Within MS-B86bl, α-Pt₂Si is found to have a mean atomic volume of 15.3 Å^3/atom. Experiment gives it a volume of 15.49 Å³/atom (diffraction).